Calculated properties

BaSbO3 (R-3, rhombohedral) | HSE06 | theoretical direct band gap 2.73 eV [observed: BaSbO3 (breathing-distorted cubic perovskite, Fm-3m): smallest direct gap = 2.54 eV (powder, 300 K, diffuse reflectance spectroscopy)]
Li2La2Ti3O10 (I4/mmm) | HSE06 | theoretical direct band gap 3.79 eV [observed: band gap = 3.64 eV (powder)]
NaSb(BF4)F3 (P1, triclinic) | PBE | theoretical direct band gap 5.64 eV
CoAsS (P2_13, cubic) | HSE06 | theoretical direct band gap 2.09 eV
IrSeBr (P-3m1) | r2SCAN | theoretical direct band gap 1.71 eV
GaNbBr8 (Cmcm, orthorhombic), NSP calculation | r²SCAN+rVV10 | theoretical direct band gap 1.73 eV
K2Na2Zn3F10 (I4/mmm, tetragonal) | HSE06 | theoretical direct band gap 7.35 eV
SrCm2HfO6 (P2_1, monoclinic) | HSE06 | theoretical direct band gap 5.02 eV
RbVI3 (P63/mmc) | PBE | theoretical direct band gap 1.31 eV
Tl3OI (R-3m) | HSE06 | theoretical direct band gap 1.57 eV
Cu2Mn3Te4 (P-42m, tetragonal) | HSE06 | theoretical direct band gap 2.12 eV
CsGeCl3 (Cmc2_1, orthorhombic) | HSEsol | theoretical direct band gap 4.77 eV | mass density 3.04 g/cm^3 | energy relative to the most stable decomposition products 30 meV per atom [observed: CsGeCl3 (hexagonal): density = 3.15 g/cm³ (298 K)]
AgMgF3 (R-3c) | HSE06 | theoretical direct band gap 4.70 eV
KNaCdTe2 (P-4m2, tetragonal) | HSEsol | theoretical direct band gap 2.12 eV | mass density 3.68 g/cm^3
Rb4RuO5 (C2, monoclinic) | HSE06 | theoretical direct band gap 2.67 eV | mass density 4.16 g/cm^3
Rb2LiAlF6 (P-3m1, trigonal) | HSE06 | theoretical direct band gap 9.11 eV | mass density 3.47 g/cm^3